DFT results

| compound | space group | measured | theory | V/N [Å³ per atom] |
|---|---|---|---|---|
| FeV4S8 | No. 216 | - | r2SCAN meta-GGA | 18 |
| MgBe2O3 | No. 44 | - | HSEsol | 8 |
| ordered Ga0.5Al0.5Si3As | No. 160 | - | r2SCAN+rVV10 | 21 |
| Sc4TaN5 | C2/m | - | r2SCAN meta-GGA | 11 |
| Ca2AgBi | No. 225 | - | r2SCAN+rVV10 | 27 |
| TaVO5 | P4/n | TaVO5 (Pnma): volume 16.19 Å³/atom (diffraction) | r2SCAN+U+rVV10 | 13 |
| TaMoO4 | No. 13 | - | r2SCAN+U | 12 |
| Y4Cu2O7 | C2/m | - | r2SCAN+U | 15 |
| NiPS | No. 60 | NiPS (P213): volume 14.16 Å³/atom (diffraction) | HSE06+D3 | 15 |
| CsK2Sb | No. 225 | - | r2SCAN+rVV10 | 39 |
| kesterite Ag2CdSnSe4 | - | - | r2SCAN meta-GGA | 28 |
| Ca2Al3Zr14N19 | P3m1 | - | r2SCAN meta-GGA | 12 |